Within DFT (r2SCAN), orthorhombic Cs₄Mg₂Cd₂Sb₃As (Fmm2) (under 2 GPa pressure) is found to have a conduction-band effective mass of 0.23 m0.

Within DFT-PBEsol, trigonal MgGeTeO₆ (P312) is found to have a frequency of the lowest Γ-point optical mode (negative values denote imaginary frequencies) of 149.0 cm^-1, a mean clamped-ion dielectric constant of 3.742, an orientationally averaged refractive index in the long-wavelength limit of 1.935 and a birefringence (ne − no) of -0.206.

Within rVV10, triclinic C₆H₉N₅Pd (P1̄) (under 2 GPa pressure) is found to have a volume of 8.9 Å3/atom. Measurements on C6H9N5Pd (P-1) at ambient pressure find a volume of 10.02 Å³/atom (150 K, diffraction).

orthorhombic CuAgSb₂O₄ (Pmn2₁) was studied in PBEsol+U, where its conduction-band effective mass equals 0.75 m0.

Within DFT-PBEsol, trigonal K₂AgF₃ (P3̄m1) is found to have a volume of 17.1 Å3/atom.

Within DFT-PBEsol, tetragonal ZrNi₂In₅ (I4/mmm) (+1.5% isotropic strain within the (001) plane) is found to have a volume of 18.6 Å3/atom.

Within HSE03, RuTi2O6 (P312) is found to have a calculated VBM–CBM gap of 0.00 eV.

tetragonal Ba₃CaSe₄ (P4/mmm) was studied in DFT-PBEsol, where its frequency of the lowest Γ-point optical mode (negative values denote imaginary frequencies) equals 37.85 cm^-1.

CaNi5 (P6/mmm) (on the lattice of GdNi5) was studied in DFT (r2SCAN), where its electronic density of states near the Fermi level (within about 0.2 eV) equals 0.881 states/eV per atom, its spin polarization near the Fermi level equals -68.80 % and its largest local magnetic moment (spin contribution) equals 0.569 μB.

Within hybrid DFT (HSE06), tetragonal YPO₄ (I4₁/amd) is found to have a calculated VBM–CBM gap of 0.00 eV. Experimentally, it has a band gap of 8.1 eV.

Within PET-OMat-S (machine-learned potential), tetragonal Ir₈Fe (I4/mmm) (remark: without LO-TO splitting) is found to have an ω_max(Γ) of 202 cm^-1.

rhombohedral Mg₂LaTaO₆ (R3̄) (under 10 GPa pressure) was studied in DFT (r2SCAN), where its median photon energy of the optical transitions equals 9.259 eV.